Calculated properties

compound  symmetry  case  measured  theory  remark  result
cavoite (CaV₃O₇)  -  -  -  r2SCAN+U  the magnetic order is undecided  maximum magnetic moment on an individual atom 0.71 Bohr magnetons; saturation magnetisation μ_0M_s 0.00 T; energetic preference for ferromagnetism over the lowest-lying alternative ordering -0.7 meV per magnetic atom
Sc₃ZnGa₂  P3̄m1  (011̄2) slab  -  r2SCAN  -  work function Φ 3.84 eV
A-site-ordered perovskite LaMn₃Cr₄O₁₂  -  -  -  r2SCAN+U  -  maximum magnetic moment on an individual atom 3.39 Bohr magnetons; saturation magnetisation μ_0M_s 0.00 T; energetic preference for ferromagnetism over the lowest-lying alternative ordering -2 meV per magnetic atom
Ba2OBr2  Ibam  (110) surface  -  r2SCAN  -  surface energy σ 0.29 J m-2
Fe3Al3Ge2  P-1  -  -  r2SCAN  -  bulk modulus B 109 GPa
Ti₃O  P3̄1c  -  -  r2SCAN  -  magnetization M 0.00 Bohr magnetons per atom
K2NaInSb2  Cmce  -  -  r2SCAN+rVV10  -  mean linear thermal expansion coefficient at 300 K within the full quasi-harmonic approximation (r2SCAN) 26.2 ×10⁻⁶ K⁻¹; percentage of the positive CTE contribution offset by negative-Grüneisen modes at 300 K (r2SCAN) 0.00 %
Ba₂CuOsO₆  I4/m  -  -  r2SCAN  the magnetic order is undecided  maximum magnetic moment on an individual atom 0.78 Bohr magnetons; saturation magnetisation μ_0M_s 0.09 T; absolute spin polarisation at the Fermi level 100 %
K₂V₃O₈ fresnoite  -  -  ordered moment = 0.72 μB (single crystal, for V, 1.6 K, single-crystal neutron diffraction)  r2SCAN+U  the magnetic order is undecided  maximum magnetic moment on an individual atom 0.66 Bohr magnetons; saturation magnetisation μ_0M_s 0.056 T; energetic preference for ferromagnetism over the lowest-lying alternative ordering 0.0 meV per magnetic atom
Ti₅RhSb₂  I4/mcm  (0 0 1) slab  -  r2SCAN  -  work function Φ 3.40 eV
Mn3Fe5  Cmmm  u: 6.2, double counting: fixed, bands: pbesol, kelvin: 600  -  PBEsol+DMFT at 600 K with U = 6.2 eV and a fixed double counting, paramagnetic  -  PM-state E_gap (DMFT) 0.0 eV; largest screened local moment along one axis from paramagnetic DMFT 2.88 Bohr magnetons; largest DMFT instantaneous on-site magnetic moment (z component) 3.25 Bohr magnetons
elemental phosphorus  C2/m  (2 0 1) slab  -  r2SCAN+D4  -  surface energy σ 0.15 J m-2